Simulation summary

* ordered Ga0.2Al0.8N (I4/m, no. 87), pressurized to 8 GPa: HSE06 calculated energy gap 5.09 eV
* CdPb3Te4 (Pmmm, no. 47), biaxially strained by -1% in the (001) plane: HSE06 calculated energy gap 0.00 eV
* ordered BeS0.5Se0.5 (I-42d, no. 122), +0.8% [100] uniaxial strain: HSE06 calculated energy gap 3.68 eV
* VCu3 (I4/mmm): HSE06 calculated energy gap 0.00 eV
* 2H-BaNiO3 (P63/mmc), -0.75% biaxial strain in the (10-10) plane: vdW-DF-C09 calculated energy gap 0.95 eV
* Pd4S (P-42_1c, no. 114), +2% [110] uniaxial strain: HSE06 calculated energy gap 0.00 eV
* BeO (Pm-3n, no. 223), pressurized to 5 GPa: PBE0 calculated energy gap 7.92 eV [lab value: BeO (wurtzite, P63mc) at ambient pressure: band gap 10.63 eV (77 K, direct)]
* PtCuO3 (R-3, no. 148): HSE06 calculated energy gap 0.00 eV
* Ga2SeTe2 (Cc, no. 9), biaxially strained by -0.5% in the (010) plane: GW (G₀W₀@r2SCAN) calculated energy gap 2.19 eV [lab value: unstrained Ga2SeTe2 (defect zincblende with ordered vacancy planes, F-43m): band gap 1.22 eV (optical transmission and reflectance)]
* V2Cu (Fmmm), on the lattice of V2Pd: LDA calculated energy gap 0.00 eV
* TiHf2SiO8 (I-4m2, no. 119): mBEEF calculated energy gap 4.21 eV
* Al3Co4Ge (P4/mmm, no. 123), biaxially strained by -1% in the (001) plane: optB86b-vdW calculated energy gap 0.00 eV
* Ga2CuAgO4 (P-6m2, no. 187), biaxially strained by -2.4% in the (0001) plane: r2SCANh calculated energy gap 1.48 eV
* ZrKCsF6 (P312, no. 149), biaxially strained by -4.5% in the (10-10) plane, cell otherwise fixed: LDA calculated energy gap 6.81 eV
* AlAgMg2Se4 (I-42m, no. 121), biaxially strained by +1.6% in the (001) plane: HISS calculated energy gap 3.25 eV
* In2Al4N3As3 (P3m1), on the lattice of In2Al4N3P3: LDA calculated energy gap 0.00 eV
* Mg3S2Se (Immm): LDA calculated energy gap 2.17 eV
* Al3In4P6Sb (Cm, no. 8), +3% shear deformation between [001] and [010]: GW (G₀W₀@PBEsol) calculated energy gap 1.65 eV
* HfSeTe (P3m1, no. 156), +1.2% [11-20] uniaxial strain: r2SCAN+rVV10 calculated energy gap 0.00 eV
* Cd2MgS3 (Immm, no. 71): DD-RSH-CAM calculated energy gap 2.06 eV
* Al3Zn3Sb2AsSe3 (Cm, no. 8): DSH calculated energy gap 1.69 eV
* KRbMg3GeP4 (P2), +2.4% uniaxial strain along [001]: RS-DDH calculated energy gap 1.91 eV
* ZrHf2N (Immm, no. 71): MN15-L calculated energy gap 0.00 eV
* PbSnSSe (R3m), +2.4% biaxial strain in the (0001) plane, other dimensions held: SCAN (remark: doubtful: the cells may differ in a second way, such as a distortion that only some of them made, so their differences needn't come from the stated change) calculated energy gap 0.49 eV
* RuAl (P2/m), on the lattice of AgAl: LDA (VWN) calculated energy gap 0.00 eV [lab value: unstrained RuAl (Pm-3m): band gap 0 eV (metallic, no gap)]
* NbTiRuC (P-6m2): HSEsol calculated energy gap 0.00 eV
* Y5SbAs4 (Immm): r2SCAN calculated energy gap 0.00 eV
* Ga2CuLiS4 (I-42m, no. 121): TM calculated energy gap 1.38 eV
* SnZn2GeP4 (I-4, no. 82): revPBE0 calculated energy gap 2.58 eV
* CuMoTiHf (F-43m, no. 216): r2SCAN calculated energy gap 0.00 eV
* C15 Co2Zr (Fd-3m, no. 227), +1.6% [001] uniaxial strain: HSE06 calculated energy gap 0.00 eV
* AgSn2Br5 (C2/c): HSE06 calculated energy gap 3.04 eV